We ran r²SCAN on rhombohedral InTl2CsCl6 [#146] (keeping the CsK2InCl6 lattice) (remark: without LO-TO splitting) and found that its highest Γ-point phonon frequency is 270 cm-1.
When orthorhombic AuNa2KO2 [#58] is calculated with PBEsol (remark: without LO-TO splitting), the highest Γ-point phonon frequency is 607 cm-1.
When rhombohedral BiBa2SbO6 [#148] (under biaxial strain of -2% in the (0001) plane) is calculated with r²SCAN, the elastic strain energy is 8.827 meV atom⁻¹ and the average in-plane stress (tensile positive) is -4.470 GPa.
We ran PBEsol on orthorhombic BiLi4K2Sb [#25] (uniaxially strained by -1.5% along [001]) and found that its calculated minimum direct band gap is 0.609 eV.
We ran r²SCAN on cubic Sc3LaS4 [#221] (under biaxial strain of -1.5% in the (001) plane) and found that its density of states within about 0.2 eV of the Fermi energy is 0.549 states/eV per atom, its elastic strain energy is 7.282 meV atom⁻¹ and its average in-plane stress (tensile positive) is -4.037 GPa.
When Sc3CoAl3Sn2 [P-62m] is calculated with MACE-MPA-0 (machine-learned potential), the C44 is 66.35 GPa, the Poisson's ratio (Voigt–Reuss–Hill average) is 0.253, the polycrystalline longitudinal sound velocity is 5.401 km s⁻¹, the aggregate shear-wave velocity V_S is 3.104 km s⁻¹ and the elastic Debye temperature θ_D is 383.8 K.
When rhombohedral SnGe2Sb2Te6 [#160] (at a pressure of 6 GPa) is calculated with r2SCAN+rVV10, the density of states within about 0.4 eV of the Fermi energy is 0.249 states/eV per atom.
We ran PBEsol on trigonal HfLaSbO6 [#149] and found that its electron band mass is 0.53 m_e.
As measured, InP (P63mc) has a band gap of 1.42 eV (nanostructure, 300 K, photoluminescence). When wurtzite InP is calculated with PBEsol+D3(BJ), the calculated minimum direct band gap is 0.556 eV.
As measured, unstrained TeO2 (phase not stated) has a refractive index of 2.26 (single crystal, at 630 nm, anomalous Bragg diffraction geometry). When TeO2 [C2] (-3% biaxial strain in the (100) plane) is calculated with HSE06+BSE, the lowest direct exciton binding energy is 0.479 eV, the lowest bright exciton energy is 3.980 eV and the n(589 nm) with excitonic effects is 2.405.
We ran MACE-MPA-0 (machine-learned potential) on rhombohedral SnRbP [#160] and found that its isotropic shear modulus μ (Hill approximation) is 19.90 GPa, its modulus of elasticity (Hill average) is 49.38 GPa, its C11 is 58.87 GPa, its C12 is 15.70 GPa, its C13 is 18.36 GPa and its C33 is 63.78 GPa.
In the lab, VLaO4 (monoclinic monazite, P21/c) at ambient pressure shows a band gap of 3.5 eV (powder). When tetragonal VLaO4 [#125] (at a pressure of 3 GPa) is calculated with LAK, the calculated band gap is 3.07 eV.
When cubic IrTaSi [#216] is calculated with r²SCAN, the lattice parameter a is 5.917 Å, the density is 12.86 g/cm^3 and the nearest-neighbor distance averaged over all atoms is 2.562 Å.
When cubic InAg2Lu [#225] is calculated with HSE06, the calculated band gap is 0.00 eV.
In experiments on Bi2S3 (Pnma), the smallest direct gap is 1.7 eV (electrodeposited film). We ran HSE06+D3(BJ) on stibnite-type Bi2S3 (under biaxial strain of +1.5% in the (100) plane) and found that its calculated minimum direct band gap is 1.910 eV, its elastic strain energy is 3.318 meV atom⁻¹ and its average in-plane stress (tensile positive) is 1.440 GPa.
We ran LDA on hexagonal TaGe [#187] and found that its average volume per atom is 16.2 Å3/atom.
As measured, Al2Y (Fd-3m) has a formation enthalpy of -160 kJ/mol (give or take 0.026, at 298 K, by high-temperature Calvet calorimetry). When hexagonal Al2Y [#191] is calculated with BLYP, the E_form is -0.57 eV per atom.
When orthorhombic GeSiO4 [#65] is calculated with MN12-SX, the calculated band gap is 5.21 eV.
We ran r²SCAN on Li2CdSnSeSTe2 [Cm] and found that its wavenumber of the lowest-lying optical phonon at the Brillouin zone centre (negative if imaginary) is 45.59 cm-1.
We ran r²SCAN on trigonal La3Sb2Te [#164] (keeping the Y3Sb2Te lattice) and found that its ρ(300 K) is 18.3 μΩ·cm.
When triclinic Ga3Sb2As [#2] is calculated with PBEsol, the average volume per atom is 26.7 Å3/atom.
When monoclinic Cd2SrBr5Cl [#8] is calculated with PBEsol (remark: doubtful), the directional harmonic mean hole mass ⟨1/m_h*⟩⁻¹ is 2.846 m_e.
In the lab, MnTe (F-43m) shows a highest zone-centre phonon of 190 cm⁻¹ (film, 17 K, Raman scattering). We ran PBEsol on hexagonal MnTe [#186] (keeping the CdTe lattice) (remark: without LO-TO splitting) and found that its highest Γ-point phonon frequency is 152 cm-1.
When SrO2 (I4/mmm) is measured, the volume is 13.76 Å³/atom (diffraction). We ran LDA on SrO2 [Pa-3] and found that its average volume per atom is 15.0 Å3/atom.